Simulation summary

Compound & Space group & Case & Theory & Remark & Calculated direct band gap [eV] & measured \\
\hline
Ga2AlAs3 & P3m1, trigonal & (11-20) facet, 4.1 Å slab & r²SCAN & - & 2.094 & - \\
Sc2TiSiO7 & Cm & (010) surface, 13.0 Å film & HSE03 & - & 5.378 & - \\
Na2CdCl4 & Pbam, orthorhombic & (010) facet, 5.9 Å slab & HSE06@PBE & - & 5.503 & - \\
α-Al2O3 & - & - & PBE0@PBE & - & 8.471 & band gap = 8.8 eV (α, 300 K) \\
CdZnTe2 & Cm, monoclinic & (010) facet, 11.1 Å slab & HSE06@PBE & - & 2.167 & - \\
CaIn2P2 & P63/mmc & - & r2SCAN+D4 & - & 1.196 & - \\
GaPO4 & C2221, orthorhombic & (110) facet, 9.9 Å slab & GGA-PBE & - & 3.998 & bulk GaPO4 (P3121): band gap = 7.1 eV \\
InGaS2 & R3m, rhombohedral & two-dimensional structure, thickness 1 layer & PBE0@PBE & - & 3.630 & - \\
Ge2BiSbTe5 & Cm, monoclinic & (010) facet, 12.3 Å slab & HSE06@PBE & doubtful: differences from other cells or methods may come from unequal k-meshes, smearings or other settings & 1.207 & - \\
GeSi3 & Imm2, orthorhombic & - & r²SCAN & - & 0.826 & - \\
Sc2GaN3 & Immm, orthorhombic & (010) facet, 8.9 Å slab & GGA-PBE & - & 1.073 & - \\
CsBaI3 & Pnma, orthorhombic & (100) facet, 9.1 Å slab & GGA-PBEsol & - & 3.740 & - \\